First-principles data

compound; symmetry; method; atomic volume [Å³/atom]; experiment
PbZrSi2O8; C2/m; r2SCAN+rVV10; 11.2; -
BaAcGaO4; I4mm; DFT-r2SCAN; 14.7; -
CuTaS3; Pnma; DFT-r2SCAN; 19.9; volume = 19.80 Å³/atom (diffraction)
Ba2CaCrO6; Fm-3m; DFT-r2SCAN; 13.8; -
Pr2FeCoSi6; P4mm; DFT-r2SCAN; 16.5; -
rock-salt SnAs; Fm-3m; DFT-r2SCAN; 23.8; -
ScAlCO; R-3m; r2SCANh; 11.6; volume = 11.55 Å³/atom (293 K, diffraction)
SrRhGe; Pnma; DFT-r2SCAN; 24.7; -